First-principles data

## IrNi₅ [No. 189], -1.5% (0001) biaxial strain
MACE-MPA-0 (machine-learned potential) results
atomic volume: 11.4 Å³ per atom

## MnRh2Sb [I4/mmm]
DFT-LDA results
atomic volume: 14.5 Å³ per atom

## Ba₃Ge₂Si₂ [No. 71]
DFT (PBEsol) results
atomic volume: 28.5 Å³ per atom

## gamma-CsPbI₃, +1.5% (001) biaxial strain
SevenNet-0 (machine-learned potential) results
atomic volume: 50.2 Å³ per atom
lab value: unstrained CsPbI3 (Pnma): volume = 47.46 Å³/atom (295 K, diffraction)

## InSbO₄ [No. 63]
DFT (PBEsol) results
atomic volume: 14.5 Å³ per atom

## Ba₂SiO₄ [No. 11]
LAK results
atomic volume: 18.2 Å³ per atom
lab value: Ba2SiO4 (Pnma): volume = 15.84 Å³/atom (diffraction)

## Li2SrGeSe4 [I-42m], at 1.5 GPa
r2SCAN meta-GGA results
atomic volume: 23.4 Å³ per atom

## LaNiGe [No. 194]
r2SCAN meta-GGA results
atomic volume: 21.2 Å³ per atom

## Au₃Cu₃Ga₂ [No. 47]
HSE06 hybrid DFT results
remark: doubtful: it relaxed to a cell whose proportions differ from the given one's by over 8%
atomic volume: 14.9 Å³ per atom

## AuPTe [No. 8], -1.2% [010] uniaxial strain
DFT (PBEsol) results
atomic volume: 21.7 Å³ per atom

## Cu₂ZnGeTe₄ [No. 42]
r2SCAN meta-GGA results
atomic volume: 27.2 Å³ per atom

## Ba₂HgSbBi [No. 36], +1.5% (001) biaxial strain
SevenNet-l3i5 (machine-learned potential) results
atomic volume: 39.3 Å³ per atom

## BaTaIrO₆ [No. 149]
r2SCAN meta-GGA results
atomic volume: 15.6 Å³ per atom

## LaIrCoSi2 [I-4m2]
DFT (PBEsol) results
atomic volume: 16.5 Å³ per atom

## Pb₄Zn₂Se₅Te [No. 164]
PET-OMat-S (machine-learned potential) results
atomic volume: 27.1 Å³ per atom

## PdAuIn₄ [No. 123]
PET-OMat-S (machine-learned potential) results
atomic volume: 23.6 Å³ per atom

## NaGaS₂ [No. 122]
r2SCAN meta-GGA results
atomic volume: 22.7 Å³ per atom

## PtRe₂Se₂Te₄ [No. 187]
r²SCAN+rVV10 results
atomic volume: 25.5 Å³ per atom

## Li₂BeSiTe₄ [No. 42]
r2SCAN meta-GGA results
atomic volume: 27.2 Å³ per atom

## Na2Al2SeS3 [C2]
r2SCAN meta-GGA results
atomic volume: 23.2 Å³ per atom

## Sc₆AlGaO₂ [No. 69], -1% [010] uniaxial strain
DFT (PBEsol) results
atomic volume: 16.5 Å³ per atom

## Ca₄Bi₃SbO₁₄ [No. 12]
DFT (PBEsol) results
atomic volume: 13.8 Å³ per atom

## Ba₂LuWO₆ [No. 139]
DFT (PBEsol) results
atomic volume: 14.2 Å³ per atom

## BaNb₅O₈ [No. 83]
r²SCAN+D3(BJ) results
atomic volume: 12.8 Å³ per atom